Computed values

Ba2BiMn2Sb3 in Immm, orthorhombic, -3% biaxial strain in the (001) plane by PET-OMat-S (machine-learned potential) → volume 30 Å³/atom
2H-CuGaO2 in P63/mmc by optB86b-vdW+U → calculated band gap 1.2 eV; vs measured: CuGaO2 (Pna21): band gap = 1.47 eV (powder, diffuse reflectance absorption edge)
Al2HfO6Pb in P4/mmm, tetragonal by PBE → volume 10 Å³/atom
ordered Sn0.2Si0.8C in P3m1, trigonal, at 1.5 GPa by PBEsol → volume 11 Å³/atom
MnB2 in P6/mmm, at 15 GPa by PET-OMat-S (machine-learned potential) → volume 7 Å³/atom; vs measured: MnB2 (P6/mmm) at ambient pressure: volume = 7.92 Å³/atom (diffraction)
O6Pb2TaTi in P4/mmm, tetragonal, +1.6% uniaxial strain along [110], other dimensions held by SCAN (remark: doubtful) → net moment 0.1 μB/atom
ordered GeS0.5Se0.5 in Pmn21, orthorhombic, at 4.5 GPa by rVV10 → lowest optical phonon at the zone centre (negative if imaginary) 43.22 cm⁻¹
ordered ZnGa1.5Al0.5O4 in R-3m, rhombohedral by PBEsol+U → mean electron mass 0.27 m_e
GeMo2PbTe6 in R3, rhombohedral, +2% biaxial strain in the (0001) plane by LDA → density of states within about 0.2 eV of the Fermi level 0.577 states/eV per atom, spin polarisation near the Fermi level 39.89 %, largest spin moment on one atom 1.643 μB
Bi2CaMg2 in P-3m1, trigonal by SevenNet-l3i5+D3(BJ) (machine-learned potential) → elastic constant C44 17.22 GPa, Poisson's ratio (Hill average) 0.332, longitudinal speed of sound in a polycrystal 3.219 km/s, transverse speed of sound in a polycrystal 1.615 km/s, elastic Debye temperature 175.0 K
GeSi5N8 in I-4, +2% biaxial strain in the (110) plane by GLLB-SC → mean electron mass 0.50 m_e
InGa2AlSe6 in R3, -0.8% biaxial strain in the (0001) plane by optB88-vdW → calculated band gap 0.0 eV